Calculated properties

At the PET-OMat-S (machine-learned potential) level, Ga₄PAsSb₂ (Cm) shows a modulus of rigidity (Hill average) of 34.73 GPa, a Young's modulus E in the Hill approximation of 85.72 GPa, a Poisson's ratio ν_H in the Hill approximation of 0.234, a Vickers hardness (empirical model) of 5.245 GPa, a polycrystalline P-wave velocity of 4.460 km/s and a polycrystalline transverse sound velocity of 2.628 km/s.

According to PET-OMat-S (machine-learned potential), ordered CdS₀.₂Se₀.₈ (Imm2) has a modulus of rigidity (Hill average) of 15.59 GPa, a Young's modulus E in the Hill approximation of 42.02 GPa, a Poisson's ratio ν_H in the Hill approximation of 0.348, a polycrystalline P-wave velocity of 3.586 km/s, a polycrystalline transverse sound velocity of 1.733 km/s and a θ_D from the mean sound velocity of 188.5 K.

At the EAM (force field) level, Ta2WMo2 (I4mm) shows a modulus of rigidity (Hill average) of 100.2 GPa, a Young's modulus E in the Hill approximation of 262.8 GPa, a C11 of 347.8 GPa, a C12 of 174.8 GPa, a C13 of 174.1 GPa and a C33 of 356.5 GPa.

At the DFT-PBEsol level, AlIn3P4 (P-43m) shows a modulus of rigidity (Hill average) of 35.19 GPa, a Young's modulus E in the Hill approximation of 90.87 GPa, a ΔH_mix relative to AlP (F4̄3m) and InP (F4̄3m) of 7.243 meV atom⁻¹, a Poisson's ratio ν_H in the Hill approximation of 0.291, a Vickers hardness (empirical model) of 5.313 GPa and a polycrystalline P-wave velocity of 5.277 km/s.

At the PET-OMAD-S (machine-learned potential) level, zinc-blende gallium arsenide (F4̄3m) shows a modulus of rigidity (Hill average) of 37.47 GPa, a Young's modulus E in the Hill approximation of 93.97 GPa, a C11 of 96.98 GPa, a C12 of 46.94 GPa and a C44 of 49.12 GPa. When GaAs (F-43m) is measured, the shear modulus is 46.6 GPa, the Young's modulus is 116 GPa, the C11 is 118.1 GPa (zincblende, single crystal, pure), the C12 is 53.8 GPa (cubic, single crystal) and the C44 is 59.44 GPa (β-ZnS type, single crystal, 298 K).

At the SevenNet-l3i5+D3(BJ) (machine-learned potential) level, ZnMg₇S₆SeTe (Cm) shows a modulus of rigidity (Hill average) of 16.08 GPa, a Young's modulus E in the Hill approximation of 44.02 GPa, a frequency of the highest optical mode at Γ in the computed cell of 392.6 cm-1, a ΔH_mix relative to Zn₈S₆SeTe (Cm) and Mg₈S₆SeTe (Cm) of 11.99 meV atom⁻¹, a Poisson's ratio ν_H in the Hill approximation of 0.369 and a polycrystalline P-wave velocity of 5.250 km/s.

According to MACE-MPA-0 (machine-learned potential), Sr2HfZrO6 (C2/m) has a modulus of rigidity (Hill average) of 83.61 GPa, a Young's modulus E in the Hill approximation of 212.4 GPa, a frequency of the highest optical mode at Γ in the computed cell of 762.6 cm-1, a ΔH_mix relative to SrZrO₃ (Imma) and SrHfO₃ (Imma) of 1.079 meV atom⁻¹, a Poisson's ratio ν_H in the Hill approximation of 0.271 and a polycrystalline P-wave velocity of 6.477 km/s.

At the DFT-PBEsol level, ilmenite-type cadmium metastannate shows a modulus of rigidity (Hill average) of 43.27 GPa, a Young's modulus E in the Hill approximation of 117.0 GPa, a C11 of 241.9 GPa, a C12 of 122.4 GPa, a C13 of 84.45 GPa and a C33 of 161.2 GPa.